NiBe2 (P4/mmm) was studied in DFT-r2SCAN, where its bulk elastic modulus equals 169 GPa. cubic LiScSi (F-43m) was studied in DFT-r2SCAN, where its bulk elastic modulus equals 57 GPa. Within r2SCAN+rVV10, tetragonal O7Ta5 (P4/mmm) is found to have a bulk elastic modulus of 251 GPa. Within r2SCAN+rVV10, triclinic As4Br2Hg3O12 (P-1) is found to have a bulk elastic modulus of 87 GPa. triclinic AlCo3NiSi3 (P1) was studied in DFT-r2SCAN, where its bulk elastic modulus equals 223 GPa. Al4Mo6O15 (R-3c) was studied in r2SCAN+U, where its bulk elastic modulus equals 213 GPa. monoclinic BaCeCl5 (C2/c) was studied in r2SCAN+U, where its bulk elastic modulus equals 39 GPa. As measured, Sb2SnZn (I-42d) has a bulk modulus of 52.6 GPa (polycrystal, from pulse-echo speeds of sound extrapolated to zero porosity). trigonal Sb2SnZn (P3m1) was studied in r2SCAN+rVV10, where its bulk elastic modulus equals 48 GPa. Within DFT-r2SCAN, orthorhombic AsRh4Te3 (Pmm2) is found to have a bulk elastic modulus of 140 GPa. Within DFT-r2SCAN, Er2Mn3Al (R-3m) is found to have a bulk elastic modulus of 66 GPa. triclinic La8Li3Mn2O24Sb3 (P-1) was studied in r2SCAN+U, where its bulk elastic modulus equals 111 GPa. As measured, SSn (Pnma) has a bulk modulus of 36.6 GPa (synchrotron powder XRD under pressure). Within r2SCAN+rVV10, alpha-SSn (Pnma) is found to have a bulk elastic modulus of 33 GPa. Within r2SCAN+rVV10, orthorhombic CdSb2Sn (Pmma) is found to have a bulk elastic modulus of 43 GPa. Within r2SCAN+U, orthorhombic CuGeNiO4 (Imma) is found to have a bulk elastic modulus of 186 GPa. Within DFT-r2SCAN, AgZrNS (Pmmn) is found to have a bulk elastic modulus of 108 GPa. Within DFT-r2SCAN, triclinic MnN2Zn (P1) is found to have a bulk elastic modulus of 165 GPa. Within DFT-r2SCAN, La2Mn3Ni4Ga3 (P6/mmm) is found to have a bulk elastic modulus of 99 GPa. monoclinic Cl20H20KN5Ta6 (Cm) was studied in DFT-r2SCAN, where its bulk elastic modulus equals 11 GPa. HfPdGe (Pnma) was studied in DFT-r2SCAN, where its bulk elastic modulus equals 169 GPa. Within DFT-r2SCAN, Ti2Mn2GaC3 (P63/mmc) is found to have a bulk elastic modulus of 200 GPa. tetragonal C3Cu2TaZr2 (I4/mmm) was studied in DFT-r2SCAN, where its bulk elastic modulus equals 206 GPa. Within DFT-r2SCAN, orthorhombic Mn2O8Si3 (P2221) is found to have a bulk elastic modulus of 52 GPa. MnP-type PRu was studied in r2SCAN+rVV10, where its bulk elastic modulus equals 216 GPa. Within DFT-r2SCAN, cubic CaCoH3 (Pm-3m) is found to have a bulk elastic modulus of 91 GPa. monoclinic MoS8W (Pc) was studied in r2SCAN+D4, where its bulk elastic modulus equals 27 GPa. orthorhombic AsCa3P (Pnma) was studied in DFT-r2SCAN, where its bulk elastic modulus equals 49 GPa. When Al2O3 (R-3c) is measured, the bulk modulus is 252 GPa (300 K, isothermal, isotropic average from single-crystal moduli). alpha-Al2O3 was studied in r2SCAN+rVV10, where its bulk elastic modulus equals 259 GPa. hexagonal Fe6SbSn (P-6m2) was studied in DFT-r2SCAN, where its bulk elastic modulus equals 117 GPa. monoclinic CuNbO3 (C2/m) was studied in r2SCAN+rVV10, where its bulk elastic modulus equals 53 GPa. monoclinic O5Ru2 (C2/c) was studied in DFT-r2SCAN, where its bulk elastic modulus equals 170 GPa. tetragonal Ga2Ge2Te (I41/amd) was studied in DFT-r2SCAN, where its bulk elastic modulus equals 55 GPa. orthorhombic Fe2GeS8Zn3 (Aem2) was studied in DFT-r2SCAN, where its bulk elastic modulus equals 44 GPa.